First-principles data

[PBEsol] K2Rb3AuO2Te in Pmm2: volume = 31.5 Å³/atom
[PBEsol] Ti5Ni3 in P4/mmm: volume = 13.9 Å³/atom
[r2SCAN] SrIn in C2/m, monoclinic: volume = 36.6 Å³/atom
[r2SCAN] NiIn2 in Fddd: volume = 18.3 Å³/atom
[PET-OMAD-S (machine-learned potential)] Ba8SiGeBr8 in P-1, triclinic: volume = 42.5 Å³/atom
[LDA+U] Sr2CrNbO6 in Fm-3m (remark: not the ground state): volume = 11.9 Å³/atom
[PBEsol] MoWRh6Al4 in I4/mmm, tetragonal: volume = 13.5 Å³/atom
[MACE-MPA-0 (machine-learned potential)] RbSb2 in C2/m, monoclinic: volume = 42.0 Å³/atom
[PBEsol] CaCu2Al in P6_3/mmc, hexagonal: volume = 18.7 Å³/atom
[r2SCAN] Y2Se2Te in Immm, orthorhombic: volume = 32.2 Å³/atom
[PBEsol] TaAsO5 in P4/n, tetragonal: volume = 12.4 Å³/atom
[MACE-MPA-0 (machine-learned potential)] BaBiBO4 in C2/m, monoclinic: volume = 16.2 Å³/atom
[MACE-MPA-0 (machine-learned potential)] FeRu2Ir8 in Cm, monoclinic (remark: not the ground state): volume = 14.2 Å³/atom
[rev-vdW-DF2] ordered In0.25Ga0.75S in Cm, monoclinic: volume = 22.8 Å³/atom
[r2SCAN] Sc12Ga2AlZn in Imm2: volume = 21.3 Å³/atom
[MS0] Al2Se2Te in I4_1md, tetragonal: volume = 29.4 Å³/atom
[r2SCAN] Zr6FeCo5 in Cmmm, orthorhombic: volume = 16.5 Å³/atom
[r2SCAN] Y2IrNi in P2_1/m, monoclinic: volume = 20.8 Å³/atom
[r2SCAN] PtPd4Cu4 in I4/mmm, tetragonal: volume = 13.6 Å³/atom
[HSE06] CaAgBi in Pnma, orthorhombic: volume = 26.8 Å³/atom
[EAM (force field)] MoPt3Cu2 in P4/mmm: volume = 13.8 Å³/atom
[r2SCAN] BaCuSeF in P4/nmm, tetragonal: volume = 20.4 Å³/atom
[r2SCAN] Ca2NbN3 in C2/c, monoclinic: volume = 15.4 Å³/atom
[r2SCAN] LaY4P5 in Immm, orthorhombic: volume = 24.0 Å³/atom
[PBEsol] Y3ZnN in Cmcm, orthorhombic: volume = 20.7 Å³/atom
[HSE06] Ta2Mo in P4/mmm, tetragonal: volume = 17.1 Å³/atom
[optPBE-vdW] Ta2Nb5V5 in P2/m: volume = 16.4 Å³/atom
[r2SCAN+rVV10] Y3BiO4Se2 in Amm2, orthorhombic: volume = 17.6 Å³/atom
[MACE-MPA-0 (machine-learned potential)] BaCuBi in I41md: volume = 31.5 Å³/atom [experimental value: BaCuBi (P63/mmc): volume 30.43 Å³/atom (diffraction)]
[EAM (force field)] Pt10CuAg in Cm, monoclinic: volume = 14.9 Å³/atom
[rev-vdW-DF2] Ga2S2Se in C2/m, monoclinic: volume = 19.9 Å³/atom
[PBEsol] Ca6Sb5P in P31m, trigonal: volume = 30.1 Å³/atom